First-principles data

LaYO3 (P2_1/m) by PW91 → mean electron effective mass 1.19 electron masses
CdI2 (R-3m) by rVV10 → volume 37 Å³ per atom [experiment: CdI2 (P3m1): volume 35.47 Å³/atom (diffraction)]
Ba2TiVS6 (P-3m1), -1% biaxial strain in the (0001) plane by r2SCAN (remark: doubtful) → density of states within about 0.2 eV of the Fermi level 0.241 states/eV per atom, spin polarisation near the Fermi level 46.14 %
GaAlAsSb (P3m1) by PBEsol → volume 26 Å³ per atom